DFT results

* Cs2 S4 Zn3 (No. 72), temperature: 300: Boltzmann equation in PET-MAD, on a structure that the potential relaxed and DFT didn't MLIP-BTE fraction of phonon thermal conductivity arising from intermode tunneling at 300 K 12.96 %, four-phonon scattering fraction for heat-carrying phonons at 300 K (BTE, MLIP) 14.0 %, phonon mean free path at 50% cumulative lattice thermal conductivity at 300 K (BTE, machine-learning potential) 14.7 nm, phonon thermal conductivity along a at 300 K from the BTE with MLIP force constants 1.42 W/mK, lattice contribution to the thermal conductivity along b at 300 K (Boltzmann transport, ML interatomic potential) 1.24 W/mK, κL,c(300 K) from MLIP + phonon BTE 0.91 W/mK
* Mg2 Sb2 Sr1 (No. 164), temperature: 300: Boltzmann equation in PET-OMat, on a structure that the potential relaxed and DFT didn't MLIP-BTE fraction of phonon thermal conductivity arising from intermode tunneling at 300 K 1.39 %, four-phonon scattering fraction for heat-carrying phonons at 300 K (BTE, MLIP) 13.2 %, phonon mean free path at 50% cumulative lattice thermal conductivity at 300 K (BTE, machine-learning potential) 31.7 nm, phonon thermal conductivity along a at 300 K from the BTE with MLIP force constants 5.38 W/mK, lattice contribution to the thermal conductivity along b at 300 K (Boltzmann transport, ML interatomic potential) 5.38 W/mK, κL,c(300 K) from MLIP + phonon BTE 5.29 W/mK
* LiCaAlF6 (P-31c), temperature: 300: Boltzmann equation in PET-MAD, on a structure that the potential relaxed and DFT didn't MLIP-BTE fraction of phonon thermal conductivity arising from intermode tunneling at 300 K 12.66 %, four-phonon scattering fraction for heat-carrying phonons at 300 K (BTE, MLIP) 6.6 %, phonon mean free path at 50% cumulative lattice thermal conductivity at 300 K (BTE, machine-learning potential) 19.4 nm, phonon thermal conductivity along a at 300 K from the BTE with MLIP force constants 4.51 W/mK, lattice contribution to the thermal conductivity along b at 300 K (Boltzmann transport, ML interatomic potential) 4.51 W/mK, κL,c(300 K) from MLIP + phonon BTE 4.77 W/mK [expt.: thermal conductivity = 5.5 W/(m K) (single crystal), thermal conductivity = 5.1 W/(m K) (colquiriite, single crystal, along c, undoped)]
* In1 S3 Sc1 (No. 141), temperature: 300: Boltzmann equation in PET-MAD, on a structure that the potential relaxed and DFT didn't MLIP-BTE fraction of phonon thermal conductivity arising from intermode tunneling at 300 K 8.70 %, four-phonon scattering fraction for heat-carrying phonons at 300 K (BTE, MLIP) 7.1 %, phonon mean free path at 50% cumulative lattice thermal conductivity at 300 K (BTE, machine-learning potential) 119.3 nm, phonon thermal conductivity along a at 300 K from the BTE with MLIP force constants 3.82 W/mK, lattice contribution to the thermal conductivity along b at 300 K (Boltzmann transport, ML interatomic potential) 3.82 W/mK, κL,c(300 K) from MLIP + phonon BTE 3.50 W/mK
* Ga1 O3 Si1 (No. 162), temperature: 300, grain: 20: Boltzmann equation in PET-MAD, on a structure that the potential relaxed and DFT didn't MLIP-BTE fraction of phonon thermal conductivity arising from intermode tunneling at 300 K 2.00 %, four-phonon scattering fraction for heat-carrying phonons at 300 K (BTE, MLIP) 3.0 %, phonon mean free path at 50% cumulative lattice thermal conductivity at 300 K (BTE, machine-learning potential) 186.0 nm, phonon thermal conductivity along a at 300 K from the BTE with MLIP force constants 26.01 W/mK, lattice contribution to the thermal conductivity along b at 300 K (Boltzmann transport, ML interatomic potential) 26.01 W/mK, κL,c(300 K) from MLIP + phonon BTE 27.20 W/mK
* SnS (Pnma), temperature: 300: Boltzmann equation in PET-MAD, on a structure that the potential relaxed and DFT didn't MLIP-BTE fraction of phonon thermal conductivity arising from intermode tunneling at 300 K 5.10 %, four-phonon scattering fraction for heat-carrying phonons at 300 K (BTE, MLIP) 8.8 %, phonon mean free path at 50% cumulative lattice thermal conductivity at 300 K (BTE, machine-learning potential) 8.9 nm, phonon thermal conductivity along a at 300 K from the BTE with MLIP force constants 0.96 W/mK, lattice contribution to the thermal conductivity along b at 300 K (Boltzmann transport, ML interatomic potential) 4.04 W/mK, κL,c(300 K) from MLIP + phonon BTE 1.81 W/mK [expt.: thermal conductivity = 1.23 W/(m K) (polycrystal, 295 K, less the electrons' part, laser flash)]
* AgZnInTe3 (Cm), temperature: 300: Boltzmann equation in PET-MAD, on a structure that the potential relaxed and DFT didn't MLIP-BTE fraction of phonon thermal conductivity arising from intermode tunneling at 300 K 2.16 %, four-phonon scattering fraction for heat-carrying phonons at 300 K (BTE, MLIP) 21.4 %, phonon mean free path at 50% cumulative lattice thermal conductivity at 300 K (BTE, machine-learning potential) 90.7 nm, phonon thermal conductivity along a at 300 K from the BTE with MLIP force constants 2.92 W/mK, lattice contribution to the thermal conductivity along b at 300 K (Boltzmann transport, ML interatomic potential) 3.03 W/mK, κL,c(300 K) from MLIP + phonon BTE 2.79 W/mK
* BaZnAsF (P4/nmm), temperature: 300: Boltzmann equation in PET-MAD, on a structure that the potential relaxed and DFT didn't MLIP-BTE fraction of phonon thermal conductivity arising from intermode tunneling at 300 K 2.89 %, four-phonon scattering fraction for heat-carrying phonons at 300 K (BTE, MLIP) 7.6 %, phonon mean free path at 50% cumulative lattice thermal conductivity at 300 K (BTE, machine-learning potential) 20.3 nm, phonon thermal conductivity along a at 300 K from the BTE with MLIP force constants 4.76 W/mK, lattice contribution to the thermal conductivity along b at 300 K (Boltzmann transport, ML interatomic potential) 4.76 W/mK, κL,c(300 K) from MLIP + phonon BTE 2.58 W/mK
* As1 Cd1 P1 Sn1 (No. 24), temperature: 300: Boltzmann equation in PET-MAD, on a structure that the potential relaxed and DFT didn't MLIP-BTE fraction of phonon thermal conductivity arising from intermode tunneling at 300 K 0.54 %, four-phonon scattering fraction for heat-carrying phonons at 300 K (BTE, MLIP) 18.2 %, phonon mean free path at 50% cumulative lattice thermal conductivity at 300 K (BTE, machine-learning potential) 315.3 nm, phonon thermal conductivity along a at 300 K from the BTE with MLIP force constants 11.47 W/mK, lattice contribution to the thermal conductivity along b at 300 K (Boltzmann transport, ML interatomic potential) 11.95 W/mK, κL,c(300 K) from MLIP + phonon BTE 11.42 W/mK
* N2 Sr1 Zn2 (No. 164), temperature: 300, grain: 1: Boltzmann equation in PET-MAD, on a structure that the potential relaxed and DFT didn't MLIP-BTE fraction of phonon thermal conductivity arising from intermode tunneling at 300 K 2.63 %, four-phonon scattering fraction for heat-carrying phonons at 300 K (BTE, MLIP) 7.1 %, phonon mean free path at 50% cumulative lattice thermal conductivity at 300 K (BTE, machine-learning potential) 27.6 nm, phonon thermal conductivity along a at 300 K from the BTE with MLIP force constants 8.59 W/mK, lattice contribution to the thermal conductivity along b at 300 K (Boltzmann transport, ML interatomic potential) 8.59 W/mK, κL,c(300 K) from MLIP + phonon BTE 9.17 W/mK
* dipotassium sodium hexafluoroaluminate (K2NaAlF6) (No. 225), temperature: 300: Boltzmann equation in PET-MAD, on a structure that the potential relaxed and DFT didn't MLIP-BTE fraction of phonon thermal conductivity arising from intermode tunneling at 300 K 16.73 %, four-phonon scattering fraction for heat-carrying phonons at 300 K (BTE, MLIP) 37.1 %, phonon mean free path at 50% cumulative lattice thermal conductivity at 300 K (BTE, machine-learning potential) 10.1 nm, phonon thermal conductivity along a at 300 K from the BTE with MLIP force constants 1.75 W/mK, lattice contribution to the thermal conductivity along b at 300 K (Boltzmann transport, ML interatomic potential) 1.75 W/mK, κL,c(300 K) from MLIP + phonon BTE 1.75 W/mK
* cubic barium stannate (No. 221), temperature: 300: Boltzmann equation in PET-MAD, on a structure that the potential relaxed and DFT didn't MLIP-BTE fraction of phonon thermal conductivity arising from intermode tunneling at 300 K 3.21 %, four-phonon scattering fraction for heat-carrying phonons at 300 K (BTE, MLIP) 10.3 %, phonon mean free path at 50% cumulative lattice thermal conductivity at 300 K (BTE, machine-learning potential) 12.2 nm, phonon thermal conductivity along a at 300 K from the BTE with MLIP force constants 8.90 W/mK, lattice contribution to the thermal conductivity along b at 300 K (Boltzmann transport, ML interatomic potential) 8.90 W/mK, κL,c(300 K) from MLIP + phonon BTE 8.90 W/mK [expt.: thermal conductivity = 9.7 W/(m K) (polycrystal, 95% dense, 295 K, from thermal diffusivity and heat capacity), thermal conductivity = 13.2 W/(m K) (single crystal, 300 K, 3-omega)]
* magnesium chromite (MgCr2O4) (No. 227), temperature: 300: Boltzmann equation in PET-OMat, on a structure that the potential relaxed and DFT didn't MLIP-BTE fraction of phonon thermal conductivity arising from intermode tunneling at 300 K 1.00 %, four-phonon scattering fraction for heat-carrying phonons at 300 K (BTE, MLIP) 2.0 %, phonon mean free path at 50% cumulative lattice thermal conductivity at 300 K (BTE, machine-learning potential) 172.6 nm, phonon thermal conductivity along a at 300 K from the BTE with MLIP force constants 51.43 W/mK, lattice contribution to the thermal conductivity along b at 300 K (Boltzmann transport, ML interatomic potential) 51.43 W/mK, κL,c(300 K) from MLIP + phonon BTE 51.43 W/mK
* Ba1 Nb4 O10 (No. 5), temperature: 300: Boltzmann equation in PET-MAD, on a structure that the potential relaxed and DFT didn't MLIP-BTE fraction of phonon thermal conductivity arising from intermode tunneling at 300 K 19.54 %, four-phonon scattering fraction for heat-carrying phonons at 300 K (BTE, MLIP) 10.3 %, phonon mean free path at 50% cumulative lattice thermal conductivity at 300 K (BTE, machine-learning potential) 5.3 nm, phonon thermal conductivity along a at 300 K from the BTE with MLIP force constants 2.59 W/mK, lattice contribution to the thermal conductivity along b at 300 K (Boltzmann transport, ML interatomic potential) 8.02 W/mK, κL,c(300 K) from MLIP + phonon BTE 1.89 W/mK
* AgGaSe2 (I-42d), temperature: 300: Boltzmann equation in PET-MAD, on a structure that the potential relaxed and DFT didn't MLIP-BTE fraction of phonon thermal conductivity arising from intermode tunneling at 300 K 12.65 %, four-phonon scattering fraction for heat-carrying phonons at 300 K (BTE, MLIP) 27.1 %, phonon mean free path at 50% cumulative lattice thermal conductivity at 300 K (BTE, machine-learning potential) 13.8 nm, phonon thermal conductivity along a at 300 K from the BTE with MLIP force constants 0.99 W/mK, lattice contribution to the thermal conductivity along b at 300 K (Boltzmann transport, ML interatomic potential) 0.99 W/mK, κL,c(300 K) from MLIP + phonon BTE 0.85 W/mK [expt.: thermal conductivity = 1.1 W/(m K) (single crystal, in the basal plane), thermal conductivity = 1 W/(m K) (single crystal, along c)]
* iron aluminate (FeAl2O4) (No. 227), temperature: 300: Boltzmann equation in PET-OMat, on a structure that the potential relaxed and DFT didn't MLIP-BTE fraction of phonon thermal conductivity arising from intermode tunneling at 300 K 6.00 %, four-phonon scattering fraction for heat-carrying phonons at 300 K (BTE, MLIP) 4.0 %, phonon mean free path at 50% cumulative lattice thermal conductivity at 300 K (BTE, machine-learning potential) 47.9 nm, phonon thermal conductivity along a at 300 K from the BTE with MLIP force constants 14.62 W/mK, lattice contribution to the thermal conductivity along b at 300 K (Boltzmann transport, ML interatomic potential) 14.62 W/mK, κL,c(300 K) from MLIP + phonon BTE 14.62 W/mK
* magnesium aluminate (MgAl2O4) (No. 160), temperature: 300: Boltzmann equation in PET-MAD, on a structure that the potential relaxed and DFT didn't MLIP-BTE fraction of phonon thermal conductivity arising from intermode tunneling at 300 K 3.36 %, four-phonon scattering fraction for heat-carrying phonons at 300 K (BTE, MLIP) 2.8 %, phonon mean free path at 50% cumulative lattice thermal conductivity at 300 K (BTE, machine-learning potential) 75.5 nm, phonon thermal conductivity along a at 300 K from the BTE with MLIP force constants 22.61 W/mK, lattice contribution to the thermal conductivity along b at 300 K (Boltzmann transport, ML interatomic potential) 22.61 W/mK, κL,c(300 K) from MLIP + phonon BTE 28.40 W/mK [expt.: MgAl2O4 (Fd-3m): thermal conductivity = 15 W/(m K) (ceramic); MgAl2O4 (spinel, Fd-3m): thermal conductivity = 15.1 W/(m K) (ceramic)]
* aluminum fluoride (AlF3) (No. 167), temperature: 300: Boltzmann equation in PET-MAD, on a structure that the potential relaxed and DFT didn't MLIP-BTE fraction of phonon thermal conductivity arising from intermode tunneling at 300 K 2.92 %, four-phonon scattering fraction for heat-carrying phonons at 300 K (BTE, MLIP) 7.4 %, phonon mean free path at 50% cumulative lattice thermal conductivity at 300 K (BTE, machine-learning potential) 12.1 nm, phonon thermal conductivity along a at 300 K from the BTE with MLIP force constants 17.20 W/mK, lattice contribution to the thermal conductivity along b at 300 K (Boltzmann transport, ML interatomic potential) 17.20 W/mK, κL,c(300 K) from MLIP + phonon BTE 24.36 W/mK [expt.: AlF3 (phase not stated): thermal conductivity = 0.31 W/(m K) (cross-plane, 0.194-0.544 um film on sapphire)]
* Ga1 Ho3 O6 (No. 148), temperature: 300: Boltzmann equation in PET-OMat, on a structure that the potential relaxed and DFT didn't MLIP-BTE fraction of phonon thermal conductivity arising from intermode tunneling at 300 K 7.75 %, four-phonon scattering fraction for heat-carrying phonons at 300 K (BTE, MLIP) 3.3 %, phonon mean free path at 50% cumulative lattice thermal conductivity at 300 K (BTE, machine-learning potential) 67.3 nm, phonon thermal conductivity along a at 300 K from the BTE with MLIP force constants 7.14 W/mK, lattice contribution to the thermal conductivity along b at 300 K (Boltzmann transport, ML interatomic potential) 7.14 W/mK, κL,c(300 K) from MLIP + phonon BTE 6.29 W/mK
* MgS (F-43m), temperature: 300: Boltzmann equation in PET-MAD, on a structure that the potential relaxed and DFT didn't MLIP-BTE fraction of phonon thermal conductivity arising from intermode tunneling at 300 K 1.00 %, four-phonon scattering fraction for heat-carrying phonons at 300 K (BTE, MLIP) 12.0 %, phonon mean free path at 50% cumulative lattice thermal conductivity at 300 K (BTE, machine-learning potential) 69.9 nm, phonon thermal conductivity along a at 300 K from the BTE with MLIP force constants 47.39 W/mK, lattice contribution to the thermal conductivity along b at 300 K (Boltzmann transport, ML interatomic potential) 47.39 W/mK, κL,c(300 K) from MLIP + phonon BTE 47.39 W/mK
* Ca1 Ga1 N1 (No. 129), temperature: 300: Boltzmann equation in PET-MAD, on a structure that the potential relaxed and DFT didn't MLIP-BTE fraction of phonon thermal conductivity arising from intermode tunneling at 300 K 2.95 %, four-phonon scattering fraction for heat-carrying phonons at 300 K (BTE, MLIP) 15.5 %, phonon mean free path at 50% cumulative lattice thermal conductivity at 300 K (BTE, machine-learning potential) 7.0 nm, phonon thermal conductivity along a at 300 K from the BTE with MLIP force constants 4.28 W/mK, lattice contribution to the thermal conductivity along b at 300 K (Boltzmann transport, ML interatomic potential) 4.28 W/mK, κL,c(300 K) from MLIP + phonon BTE 2.59 W/mK
* Ca1 Lu2 O4 (No. 62), temperature: 300, grain: 20: Boltzmann equation in PET-MAD, on a structure that the potential relaxed and DFT didn't MLIP-BTE fraction of phonon thermal conductivity arising from intermode tunneling at 300 K 15.00 %, four-phonon scattering fraction for heat-carrying phonons at 300 K (BTE, MLIP) 11.0 %, phonon mean free path at 50% cumulative lattice thermal conductivity at 300 K (BTE, machine-learning potential) 10.4 nm, phonon thermal conductivity along a at 300 K from the BTE with MLIP force constants 1.73 W/mK, lattice contribution to the thermal conductivity along b at 300 K (Boltzmann transport, ML interatomic potential) 5.51 W/mK, κL,c(300 K) from MLIP + phonon BTE 2.02 W/mK
* CdIn2S4 (Fd-3m), temperature: 300: Boltzmann equation in PET-MAD, on a structure that the potential relaxed and DFT didn't MLIP-BTE fraction of phonon thermal conductivity arising from intermode tunneling at 300 K 7.67 %, four-phonon scattering fraction for heat-carrying phonons at 300 K (BTE, MLIP) 7.2 %, phonon mean free path at 50% cumulative lattice thermal conductivity at 300 K (BTE, machine-learning potential) 100.5 nm, phonon thermal conductivity along a at 300 K from the BTE with MLIP force constants 4.65 W/mK, lattice contribution to the thermal conductivity along b at 300 K (Boltzmann transport, ML interatomic potential) 4.65 W/mK, κL,c(300 K) from MLIP + phonon BTE 4.65 W/mK
* In1 Lu1 O3 (No. 185), temperature: 300: Boltzmann equation in PET-MAD, on a structure that the potential relaxed and DFT didn't MLIP-BTE fraction of phonon thermal conductivity arising from intermode tunneling at 300 K 5.00 %, four-phonon scattering fraction for heat-carrying phonons at 300 K (BTE, MLIP) 4.0 %, phonon mean free path at 50% cumulative lattice thermal conductivity at 300 K (BTE, machine-learning potential) 62.2 nm, phonon thermal conductivity along a at 300 K from the BTE with MLIP force constants 7.51 W/mK, lattice contribution to the thermal conductivity along b at 300 K (Boltzmann transport, ML interatomic potential) 7.51 W/mK, κL,c(300 K) from MLIP + phonon BTE 10.22 W/mK
* HgTe (F-43m), temperature: 300: Boltzmann equation in PET-MAD, on a structure that the potential relaxed and DFT didn't MLIP-BTE fraction of phonon thermal conductivity arising from intermode tunneling at 300 K 6.18 %, four-phonon scattering fraction for heat-carrying phonons at 300 K (BTE, MLIP) 65.5 %, phonon mean free path at 50% cumulative lattice thermal conductivity at 300 K (BTE, machine-learning potential) 83.0 nm, phonon thermal conductivity along a at 300 K from the BTE with MLIP force constants 1.35 W/mK, lattice contribution to the thermal conductivity along b at 300 K (Boltzmann transport, ML interatomic potential) 1.35 W/mK, κL,c(300 K) from MLIP + phonon BTE 1.35 W/mK [expt.: thermal conductivity = 0.02 W/(cm K), or 2 W/(m K), thermal conductivity = 2 W/(m K) (298 K, undoped)]
* scheelite-type CaMoO4 (I41/a), temperature: 300: Boltzmann equation in PET-MAD, on a structure that the potential relaxed and DFT didn't MLIP-BTE fraction of phonon thermal conductivity arising from intermode tunneling at 300 K 11.40 %, four-phonon scattering fraction for heat-carrying phonons at 300 K (BTE, MLIP) 6.1 %, phonon mean free path at 50% cumulative lattice thermal conductivity at 300 K (BTE, machine-learning potential) 11.9 nm, phonon thermal conductivity along a at 300 K from the BTE with MLIP force constants 3.65 W/mK, lattice contribution to the thermal conductivity along b at 300 K (Boltzmann transport, ML interatomic potential) 3.65 W/mK, κL,c(300 K) from MLIP + phonon BTE 3.16 W/mK [expt.: thermal conductivity = 3.95 W/(m K) (in the basal plane, 295 K, quoted from Flournoy and Brixner 1965), thermal conductivity = 3.8 W/(m K) (tetragonal, along c, 300 K)]
* strontium metasilicate (SrSiO3) (No. 166), temperature: 300: Boltzmann equation in PET-MAD, on a structure that the potential relaxed and DFT didn't MLIP-BTE fraction of phonon thermal conductivity arising from intermode tunneling at 300 K 8.25 %, four-phonon scattering fraction for heat-carrying phonons at 300 K (BTE, MLIP) 7.2 %, phonon mean free path at 50% cumulative lattice thermal conductivity at 300 K (BTE, machine-learning potential) 11.3 nm, phonon thermal conductivity along a at 300 K from the BTE with MLIP force constants 5.93 W/mK, lattice contribution to the thermal conductivity along b at 300 K (Boltzmann transport, ML interatomic potential) 5.93 W/mK, κL,c(300 K) from MLIP + phonon BTE 6.99 W/mK
* calcium fluoride (CaF2) (No. 225), temperature: 300: Boltzmann equation in PET-MAD, on a structure that the potential relaxed and DFT didn't MLIP-BTE fraction of phonon thermal conductivity arising from intermode tunneling at 300 K 5.56 %, four-phonon scattering fraction for heat-carrying phonons at 300 K (BTE, MLIP) 12.5 %, phonon mean free path at 50% cumulative lattice thermal conductivity at 300 K (BTE, machine-learning potential) 7.6 nm, phonon thermal conductivity along a at 300 K from the BTE with MLIP force constants 8.97 W/mK, lattice contribution to the thermal conductivity along b at 300 K (Boltzmann transport, ML interatomic potential) 8.97 W/mK, κL,c(300 K) from MLIP + phonon BTE 8.97 W/mK [expt.: thermal conductivity = 9.7 W/(m K) (fluorite, 300 K), thermal conductivity = 9.7 W/(m K) (Kodak Irtran 3)]
* Ca2Sb2O7 (Imma), temperature: 300: Boltzmann equation in PET-MAD, on a structure that the potential relaxed and DFT didn't MLIP-BTE fraction of phonon thermal conductivity arising from intermode tunneling at 300 K 12.68 %, four-phonon scattering fraction for heat-carrying phonons at 300 K (BTE, MLIP) 13.5 %, phonon mean free path at 50% cumulative lattice thermal conductivity at 300 K (BTE, machine-learning potential) 41.3 nm, phonon thermal conductivity along a at 300 K from the BTE with MLIP force constants 5.13 W/mK, lattice contribution to the thermal conductivity along b at 300 K (Boltzmann transport, ML interatomic potential) 4.89 W/mK, κL,c(300 K) from MLIP + phonon BTE 4.44 W/mK
* As3 Cd1 Ga3 Se1 (No. 25), temperature: 300, grain: 20: Boltzmann equation in PET-MAD, on a structure that the potential relaxed and DFT didn't MLIP-BTE fraction of phonon thermal conductivity arising from intermode tunneling at 300 K 1.33 %, four-phonon scattering fraction for heat-carrying phonons at 300 K (BTE, MLIP) 10.9 %, phonon mean free path at 50% cumulative lattice thermal conductivity at 300 K (BTE, machine-learning potential) 63.0 nm, phonon thermal conductivity along a at 300 K from the BTE with MLIP force constants 7.66 W/mK, lattice contribution to the thermal conductivity along b at 300 K (Boltzmann transport, ML interatomic potential) 8.48 W/mK, κL,c(300 K) from MLIP + phonon BTE 4.14 W/mK
* AlSiSe3 (P-31m), temperature: 300, grain: 20: Boltzmann equation in PET-MAD, on a structure that the potential relaxed and DFT didn't MLIP-BTE fraction of phonon thermal conductivity arising from intermode tunneling at 300 K 4.18 %, four-phonon scattering fraction for heat-carrying phonons at 300 K (BTE, MLIP) 3.8 %, phonon mean free path at 50% cumulative lattice thermal conductivity at 300 K (BTE, machine-learning potential) 57.9 nm, phonon thermal conductivity along a at 300 K from the BTE with MLIP force constants 9.71 W/mK, lattice contribution to the thermal conductivity along b at 300 K (Boltzmann transport, ML interatomic potential) 9.71 W/mK, κL,c(300 K) from MLIP + phonon BTE 1.25 W/mK
* Cd5Te4S (I-4), temperature: 300: Boltzmann equation in PET-MAD, on a structure that the potential relaxed and DFT didn't MLIP-BTE fraction of phonon thermal conductivity arising from intermode tunneling at 300 K 2.76 %, four-phonon scattering fraction for heat-carrying phonons at 300 K (BTE, MLIP) 22.5 %, phonon mean free path at 50% cumulative lattice thermal conductivity at 300 K (BTE, machine-learning potential) 197.3 nm, phonon thermal conductivity along a at 300 K from the BTE with MLIP force constants 4.09 W/mK, lattice contribution to the thermal conductivity along b at 300 K (Boltzmann transport, ML interatomic potential) 4.09 W/mK, κL,c(300 K) from MLIP + phonon BTE 3.45 W/mK